Computed values

crystal; space group; case; measured; method; remark; result
V4HCl; P-1, triclinic; -; -; revPBE; -; mean density of states in a window of roughly ±0.2 eV centred on E_F 0.763 states/eV per atom
lanthanum yttrium oxide La4Y2O9; R3, rhombohedral; -; -; r2SCAN; -; softest optical mode frequency at q = 0 (negative if unstable) 87.11 cm-1
YLuSi2O7; C2/m, monoclinic; -; -; MACE-MPA-0 (machine-learned potential); -; cell volume per atom 13 Å³/atom
Mg2PdZn; P4/mmm; -3% uniaxial strain along [110]; -; PBEsol; doubtful; "Fermi-surface average of v_F 8.668 10⁵ m/s; E_strain 5.188 meV per atom"
SiO2; Fd-3m, cubic; -2.4% uniaxial strain along [111]; unstrained SiO2 (rutile (stishovite), P42/mnm): highest zone-centre phonon = 967 cm⁻¹ (Raman scattering); PET-OMAD-S+D3(BJ) (machine-learned potential); without LO-TO splitting; highest Γ-point phonon frequency 1221 cm-1
ScInGa2O6; R3; -; -; MACE-MPA-0 (machine-learned potential); -; formation energy from the elements -2.3 eV per atom
potassium tantalum oxide KTaO3; Pm-3m, cubic; +1.5% uniaxial strain along [110]; -; PBEsol; -; "E_strain 2.365 meV per atom; uniaxial stress (tension positive) 4.199 GPa"
GeC2O6; C222, orthorhombic; -; -; r2SCAN; -; calculated band gap 5.0 eV
tin sulfide SnS2; Fd-3m, cubic; -; SnS2 (hexagonal, P-3m1): band gap = 2.22 eV (300 K); HSEsol; -; calculated band gap 1.8 eV
ordered Mg0.5Cd0.5; Pm-3m, cubic; -; -; PET-OMat-S (machine-learned potential); without LO-TO splitting; highest Γ-point phonon frequency 173 cm-1
BaSrTi2O6; P4/mmm; +0.75% biaxial strain in the (100) plane; -; PET-OMat-S (machine-learned potential); -; cell volume per atom 13 Å³/atom
orthorhombic RuB2; -; +2.4% biaxial strain in the (001) plane, other dimensions held; -; MACE-MPA-0 (machine-learned potential); -; "E_strain 18.05 meV per atom; avg. in-plane stress (+ = tension) 12.35 GPa"
PbHfO3; Amm2; -; -; GLLB-SC; -; harmonic average of the effective mass of holes over crystal directions 0.669 m₀
barium titanium zirconium oxide Ba3Ti2ZrO9; Cmmm, orthorhombic; -1.6% biaxial strain in the (001) plane; -; r2SCAN; -; cell volume per atom 13 Å³/atom
Sn2SSe3; P2/m; +3.6% biaxial strain in the (001) plane, other dimensions held; -; optB88-vdW; doubtful; calculated smallest direct gap 0.270 eV
magnesium oxide MgO; Fm-3m, cubic; -1.6% biaxial strain in the (001) plane; unstrained MgO (rock-salt, Fm-3m): band gap = 8.0 eV (approximate value); HSE06@PBE; -; calculated smallest direct gap 6.409 eV
rutile SnO2; P42/mnm, tetragonal; +2% biaxial strain in the (001) plane; unstrained SnO2 (rutile, P42/mnm): highest zone-centre phonon = 782 cm⁻¹ (single crystal, B2g, Raman active); MACE-MPA-0 (machine-learned potential); without LO-TO splitting; highest Γ-point phonon frequency 675 cm-1
cadmium mercury lead selenide CdHgPb3Se5; Imm2, orthorhombic; -; -; PBE; -; formation energy from the elements -0.4 eV per atom
Sb2Te3; R-3m; -1% biaxial strain in the (0001) plane; -; PBE+D3(BJ); -; softest optical mode frequency at q = 0 (negative if unstable) 52.09 cm-1
rutile HfO2; -; -3% biaxial strain in the (001) plane; -; PBE; -; softest optical mode frequency at q = 0 (negative if unstable) 67.96 cm-1
indium sulfide InS; C2/m, monoclinic; +1% biaxial strain in the (001) plane; unstrained InS (Pnnm): volume = 23.29 Å³/atom (diffraction); revPBE+D3(BJ); -; cell volume per atom 23 Å³/atom
barium strontium zirconium oxide BaSr2Zr3O9; P4/mmm, tetragonal; -; -; rigid-ion Morse (force field); -; bulk modulus B 181 GPa
intermetallic CaSn; Cmcm, orthorhombic; -; -; PBEsol; -; cell volume per atom 29 Å³/atom
intermetallic MnFeCo2; P2/m, monoclinic; -; -; PBEsol; -; formation energy from the elements 0.1 eV per atom
intermetallic ScHf5; P-62m, hexagonal; -; -; SevenNet-0 (machine-learned potential); -; formation energy from the elements 0.0 eV per atom
rock-salt SnSb; Fm-3m, cubic; -; -; WC; -; "mean density of states in a window of roughly ±0.2 eV centred on E_F 0.467 states/eV per atom; Fermi-surface average of v_F 13.29 10⁵ m/s"
intermetallic V2MnFe; P4/mmm, tetragonal; -; -; SevenNet-l3i5 (machine-learned potential); -; formation energy from the elements -0.3 eV per atom
La2Mn2N3Cl3; P-6m2, hexagonal; -; -; HSE06; -; max. atomic spin moment m_s 4.237 μB
tantalum tungsten molybdenum arsenide TaWMoAs3; P3m1, trigonal; -; -; revTPSS; -; formation energy from the elements -0.3 eV per atom
PbGeCTe; R3m, rhombohedral; -; -; LDA; -; mean density of states in a window of roughly ±0.2 eV centred on E_F 0.242 states/eV per atom
intermetallic NiCuAl2; P4/mmm, tetragonal; -; -; PW91; -; cell volume per atom 13 Å³/atom
Li2IrFeO4; R-3m; at 6 GPa; -; PBE; doubtful: the run may have ended in a false, metastable or unconverged electronic or spin state; cell volume per atom 9 Å³/atom